Computed values

According to r2SCAN+rVV10, a surface W atom (bonded to 10 W, and to 2 C and Ru of the adsorbate; 0.1 Å above the adsorbate-free surface's top heavy atom) beside intact adsorbed (2,4-dimethylpentadienyl)(ethylcyclopentadienyl)ruthenium on clean (110) surface of tungsten (adsorbed at a surface density of 0.88 × 10¹⁴ per cm²) (remark: partly dissociated, with a bond stretched by over 18%) has a shortest W–W bond length of 2.71 Å, a longest W–W bond length of 3.23 Å, a shortest W–C bond length to the adsorbate of 2.23 Å, a longest W–C(ads) bond length of 2.27 Å and a distance from surface W to the bonded Ru atom of the adsorbate of 2.80 Å.

According to r2SCAN+rVV10//rev-vdW-DF2, MoCl4(ads) → MoCl3(ads) + Cl(ads) on Mo(110) at a H precoverage of 5.3 nm⁻² (1.12 nm² of surface per periodic cell) (remark: the same calculation in rev-vdW-DF2 missed its lab check on clean surfaces' barriers; it may split as it lands; the barrier may be too low, as DFT didn't follow the whole path) has a forward activation barrier from the adsorbed reactant of 0.30 eV.

At the PBEsol ΔSCF on r2SCAN+rVV10 geometries level, a surface Hf atom (bonded to 6 O, and to Cl of the adsorbate; 0.9 Å below the adsorbate-free surface's top heavy atom) beside the adsorbed product of the step MoO2Cl2 → MoO2Cl* + Cl* on clean (-111)-oriented monoclinic HfO2 surface (adsorbed at a surface density of 0.76 × 10¹⁴ per cm²) (remark: its lab check passed, but had no case like this; its calibration, in a metal, may not carry over; the product may have lower forms; less sure for a transition metal in a compound) shows a Hf 4f7/2 BE (vs. E_vac of the adsorbate-free surface, one-point calibration to experiment) of 21.68 eV.

According to HSE06-D3(BJ)//r2SCAN+rVV10 with a ωB97M-V cluster correction, the etch step (*Si)SiH(OH)2 + H(g) → *Si• + SiH2(OH)2(g) (H• breaking the last Si-Si back bond) on Si(111), with one H on each top Si atom (1.15 nm² cell) (remark: not checked against measurements) has a ΔE_rxn (separated reactants → separated products) of -0.92 eV, an energy of the adsorbed products relative to the separated reactants, before desorption of -1.26 eV and a ΔE_des of the gaseous product of 0.34 eV.

According to DFT (LDA), Ca/Ta co-doped rocksalt GaN with 8.33% Ca and 4.17% Ta on the cation sites (no applied stress, one SQS realization with cell contents Ga42Ca4Ta2N48) (remark: the same calculation in HSE06 missed its lab check) has a calculated band gap Eg (counting any defect levels) of 1.09 eV.

At the PBEsol ΔSCF on r2SCAN+rVV10 geometries level, a Cl atom (in Cl2HSi; bonded to Si) of reacted SiHCl3 (split into Cl2HSi (on O and Zn) and Cl (on Ga)) on bare a-InGaZnO4 (adsorbed at a surface density of 0.86 × 10¹⁴ per cm²) (remark: not checked against measurements; one small patch, and a learned potential made the glass; other products may be lower) shows a ΔEB(Cl 2p3/2) relative to Si-bonded Cl in SiHCl3 gas of -0.84 eV.

At the vdW-DF2 level, O2 adsorbed on bare Pd(111) (coverage 0.95 per nm², intact) shows a min. d(O–Pd), adsorbate O to surface Pd of 2.06 Å.

At the DFT (r2SCAN) level, BAs (F-43m, No. 216) (under uniaxial tension along [100], all other stress components relaxed) shows a transverse strain along [010] at 1% tensile strain of -0.2 %, a transverse strain along [010] at 2.5% tensile strain of -0.4 %, a transverse strain along [010] at 5% tensile strain of -0.8 %, a transverse strain along [010] at 7.5% tensile strain of -1.0 %, a transverse strain along [010] at 10% tensile strain of -1.2 % and a transverse strain along [010] at 12.5% tensile strain of -1.3 %.

According to transition-state theory on r2SCAN+rVV10, the reaction C5H13O3Si* + H* → C5H14O3Si at a full inhibitor layer of trimethoxy(propyl)silane (bound by Si(nPr)(OMe)3 + H* → SiC5H13O2* + CH4O; 1.8 per nm²) on TiN(111) with a full monolayer of O at the next-layer N lattice sites and 1/3 ML H bonded to O (cell footprint 1.62 nm²) (remark: this method missed its lab check on layers' densities and losses; with estimated vibrations) has a log10 of the forward Arrhenius prefactor in s⁻¹ at 250 °C of 13.3 and a log10 k_fwd (k_fwd in s⁻¹) at 250 °C of -3.4.

According to r2SCAN with semicore states, an In atom (bonded to 5 O at 2.12 to 2.18 Å) in a-InGaZnO (In:Ga:Zn = 5:1:6) (quenched, defect-free, sample ID 3) (remark: such values missed their lab check, which had only other elements; a learned potential made the glass) has a QCC C_Q for In-115 of -188 MHz.

At the PBE0-D3(BJ)//ωB97X-D3(BJ) level, gaseous AcOH (name: acetic acid) shows an IE_v of 10.65 eV and an adiabatic ionization energy of 10.31 eV.

In the lab, LiCa2Si3 (Pnnm) shows a = 10.5, b = 11.24, c = 4.39 Å (diffraction, on the paper's own axes). At the DFT (r2SCAN) level, the lithium calcium silicide LiCa2Si3 (Pnnm, No. 58) (axis convention c < a < b) shows a lattice parameter along the a axis of 10.499 Å, a lattice constant b of 11.229 Å and a c-axis lattice parameter of 4.376 Å.

According to PBE0-D3(BJ)//ωB97X-D3(BJ), the gas-phase protolysis Ir(MeCp)(cod) + HCl → Ir(cod)Cl + MeCpH (MeCpH: 1-methylcyclopentadiene, cod: 1,5-cyclooctadiene) (remark: the same calculation in ωB97M-V missed its lab check on transition metals' reaction enthalpies) has an enthalpy of reaction at 298 K of 101.6 kJ mol⁻¹.

According to rev-vdW-DF2, SiHN(CH3)2* dissociation to N(CH3)2* and SiH* on the silicon-terminated hexagonal MoSi2(10-11) surface has a breaking N-Si bond distance at the TS of 2.58 Å, a magnitude of the imaginary vibrational wavenumber at the saddle point, slab kept rigid of 32 cm⁻¹, a net charge on the adsorbate at the saddle point (Bader partitioning) of -0.62 e and a zero-point energy correction to the forward activation energy of -0.05 eV.

According to ωB97M-V without VV10//ωB97X-D3(BJ), gaseous TaCl4(dmae) (name: tetrachloro(2-dimethylaminoethoxo)tantalum) (remark: not checked against measurements) has an electronic contribution to the mean static polarizability of 23.8 Å3.

At the r2SCAN-D4//ωB97X-D3(BJ) level, the dissociative (e,2e) reaction of gas-phase CHF2OCH3 leading to neutral CHF2 and structurally rearranged OCH3⁺ (parent molecule: difluoromethyl methyl ether) shows a thermochemical onset at 0 K of 11.39 eV.

According to optB88-vdW//rev-vdW-DF2, the reaction Ru(tmm)(CO)3(g) + 6 AlH3(N(CH3)3)(g) → RuAl6(s) + CH3C(CH2)CH3(g) + 6 N(CH3)3(g) + 3 CO(g) + 8 H2(g) (tmm: trimethylenemethane) (remark: this method missed its lab check, putting depositions too far uphill) has an electronic energy change of the reaction, ΔE of 0.24 eV, a ΔG_rxn (200 °C, each gas at 1 bar) of -6.71 eV, a ΔG_rxn (300 °C, each gas at 1 bar) of -8.09 eV and a ΔG_rxn (400 °C, each gas at 1 bar) of -9.47 eV.

According to PBEsol on HSE06 geometries, the V_O-C_O complex in monoclinic ZrO2 (charge +1, spin 1/2, on the O site with 4 Zr at a mean 2.21 Å and the O site with 3 Zr at a mean 2.09 Å, about C1 symmetry, nucleus: O with 4 Zr at 2.16 to 2.27 Å, 2.62 Å from the atom with the most spin) (remark: this charge is never the stable one; the sign means little, as η is near 1) has an eQV_zz/h at the ¹⁷O nucleus of 0.93 MHz.

At the LAK on r2SCAN geometries level, an In atom (bonded to 6 O; 3.96 Å from the defect) at an O vacancy (charge +2; the missing O was bonded to 4 In; nearest metals In at 2.2 Å, In at 2.5 Å, In at 2.9 Å, In at 3.0 Å and In at 3.6 Å) in a-In2O3 (remark: such values missed their lab check, which had only other elements; a learned potential made the glass) shows a QCC C_Q for In-115 of -184 MHz.

At the hybrid DFT (HSE06) level, F on O's site in amorphous In-Ga-Zn oxide (In:Ga:Zn = 3:1:2) (at an O site originally bonded to In at 2.09 Å, In at 2.10 Å, In at 2.15 Å, Fermi level at the conduction band minimum, against ½F2 and ½O2) (remark: a learned potential made the glass; not checked against measurements; one site in one model; in a larger cell the conduction band may take its electrons; includes a lasting rearrangement of the glass) shows a formation energy at charge -1 of 0.25 eV.

According to HSE06 on r2SCAN geometries, an In atom (bonded to 5 O; 2.36 Å from the defect) at an O vacancy (charge +2; the missing O was bonded to 2 In and 2 Zn; nearest metals In at 2.4 Å, Zn at 2.5 Å, Zn at 2.5 Å, In at 2.7 Å and Zn at 3.0 Å) in a-InGaZnO (In:Ga:Zn = 5:1:3) (remark: such values missed their lab check, which had only other elements; a learned potential made the glass) has a QCC C_Q for In-115 of 254 MHz.

According to r2SCAN+rVV10, pyridine adsorbed on β-Si3N4(0001) with 6.0 OH and 6.0 NH per nm² (intact molecule, surface coverage 0.67 nm^-2) (remark: the surface is metastable, as it has a lower form) has an adsorbate charge state from Bader charge analysis (net charge, electron gain negative) of 0.09 e and a vacuum level shift upon adsorption of -0.88 eV.

At the transition-state theory with Eckart tunneling on ωB97M-V//ωB97X-D3(BJ) level, the gas-phase reaction WF6 + SiH(OSiH3)3 → WHF5 + SiF(OSiH3)3 (second reactant: a molecular model of a hydride; surface modeled: silica) (remark: not checked against measurements) shows a log₁₀ of the rate coefficient in cm³ molecule⁻¹ s⁻¹ at 100 °C in the high-pressure limit of -28.5, a log₁₀ of the rate coefficient in cm³ molecule⁻¹ s⁻¹ at 200 °C in the high-pressure limit of -25.7, a log₁₀ of the rate coefficient in cm³ molecule⁻¹ s⁻¹ at 300 °C in the high-pressure limit of -23.8 and a log₁₀ of the rate coefficient in cm³ molecule⁻¹ s⁻¹ at 400 °C in the high-pressure limit of -22.5.

According to r2SCAN + dilute-defect thermodynamics, intermetallic AuAl (P21/m, No. 11) (0.2 at.% Al-rich, unit cell with β = 92°) (remark: this method missed its lab check on diffusion in compounds; a lower path may exist) has an effective activation energy at 300 °C of diffusion by the Au vacancy, formation plus migration (across (100)) of 1.65 eV, an effective activation energy at 300 °C of diffusion by the Al antisite-vacancy pair, formation plus migration (across (100)) of 1.51 eV, an effective activation energy at 300 °C of diffusion by the Au antisite-vacancy pair, formation plus migration (across (100)) of 4.04 eV, an effective activation energy at 300 °C of diffusion by the divacancy, formation plus migration (across (100)) of 2.32 eV and an effective activation energy at 300 °C of diffusion by the Al interstitial, formation plus migration (across (100)) of 2.08 eV.